Calculated properties

When NbWGeSi3 in P4mm is calculated with PBEsol, the density of states within about 0.4 eV of the Fermi energy is 0.255 states/eV per atom.
When CuAgIn2Te4 in Pm is calculated with BEEF-vdW (remark: doubtful: it includes the strain energy of another functional's geometry), the energy relative to the composition-weighted average of AgInTe2 and CuInTe2 in their Pmn21 forms is 2.001 meV per atom.
When the Sn_Ag defect in hcp silver in P6_3/mmc (1-in-36 replacement) is calculated with r2SCAN, the a-axis lattice constant is 2.912 Å, the lattice parameter c is 4.757 Å, the mean dopant-site bond length (CN = 12) is 2.945 Å and the per-atom volume change ΔV/V0 is 0.653 %.
We ran r2SCAN on the (1 1 0) facet of Hf2Ta2NbC5 in I4/mmm (film thickness 9.0 Å) and found that its mean nearest-neighbour distance is 2.173 Å, its film thickness t from the outermost nuclear positions is 6.866 Å and its minimum atomic pair distance r_min is 2.044 Å.
When Cs2Li2ThSe4 in C2/m is calculated with r2SCAN, the calculated largest Eg near the Fermi energy is 2.444 eV and the calculated energy gap between occupied and unoccupied states is 2.444 eV.
When a nanosheet of Ti2PdS6 in P-1 (thickness of 2 layers) is calculated with MS-B86bl, the ionization potential (IP) is 5.53 eV.
We ran HSE06 on CaMgIn in P-62m (remark: doubtful) and found that its density of states within about 0.2 eV of the Fermi energy is 0.458 states/eV per atom.
When ZnIn2Se2S2 in Cmm2 is calculated with HLE17, the harmonic mean of the directional hole effective masses is 0.497 mₑ.
When the (111) surface of Ir3Rh in Pm-3m (13.2 Å film) is calculated with HSE06 (remark: doubtful), the density of states within about 0.2 eV of the Fermi energy is 0.878 states/eV per atom.
When Ag6Cu3AlIn2 in C2/m is calculated with PBEsol, the cell volume per atom is 15.9 Å3/atom.
We ran PET-OMat-S (machine-learned potential) on the I_Cl defect (site 3 of 4) in SrCl4 in P-1 (1-in-24 replacement) and found that its energy of substitution is -0.10 eV.
When Al2InGa5As7Sb in Pm is calculated with MACE-MPA-0+D3(BJ) (machine-learned potential), the formation energy is -0.26 eV atom⁻¹.
When the Lu_Sc defect in Sc2ZnAl3 in R-3m (1-in-8 replacement) is calculated with HSE06, the density of states within about 0.4 eV of the Fermi energy is 0.537 states/eV per atom.
When a neutral Sb vacancy (site 2 of 2) in In5AsSb4 in C2/m (30-atom cell) is calculated with PBEsol, the average displacement of first-nearest-neighbor atoms away from the defect site is -0.174 Å and the maximum host-atom displacement is 1.238 Å.
When Ag substituting for Cd (site 2 of 3) in MgCd7S8 in P3m1 (1 in 14) is calculated with WC (remark: doubtful), the total magnetic moment per cell is 0.483 Bohr magnetons and the max. atomic spin moment ms is 0.094 Bohr magnetons.
We ran PBEsol on NiAu2 in I4/mmm and found that its a-axis lattice constant is 2.841 Å, its lattice parameter c is 10.98 Å, its D_calc is 16.95 g/cm3, its mean nearest-neighbour distance is 2.628 Å and its minimum atomic pair distance r_min is 2.628 Å.
We ran r2SCAN+SOC on the Ba_La defect (13-fold site) in La6CoTe2 in P31m (1-in-18 replacement) and found that its density of states within about 0.4 eV of the Fermi energy is 1.025 states/eV per atom.
We ran PET-OMAD-S (machine-learned potential) on the Re_Si defect in 1T-silicon ditelluride in P-3m1 (1-in-9 replacement) (remark: doubtful: it includes the strain energy of another functional's geometry) and found that its energy of substitution is 0.64 eV.
We ran r2SCAN on the V_O[0] defect (site 4 of 4) in Sc2TaNbO8 in P2 (calculated in a cell of 24 atoms) and found that its calculated largest Eg near the Fermi energy is 2.993 eV and its calculated energy gap between occupied and unoccupied states is 1.015 eV.
When YCuTe2 in P2/m is calculated with HSE06, the calculated largest Eg near the Fermi energy is 0.873 eV and the calculated energy gap between occupied and unoccupied states is 0.873 eV. In experiments on YCuTe2 (low-temperature trigonal, P-3m1), the band gap is 0.6 eV (ceramic).
When Mg2ZnO3 in C2/c is calculated with MACE-MPA-0 (machine-learned potential), the formation energy is -2.37 eV atom⁻¹.
When the (0 1 0) facet of vanadium dioxide (VO2) in P-1 (film thickness 15.0 Å) is calculated with PBEsol, the specific surface energy is 0.52 J/m².
We ran r2SCAN+D3(BJ) on the H_i[0] defect in TaPtTe5 in Cmcm (calculated in a cell of 42 atoms) and found that its maximum host-atom displacement is 0.099 Å.
When AuAsO3 in C2/m is calculated with HSE06, the calculated energy band gap is 0.33 eV.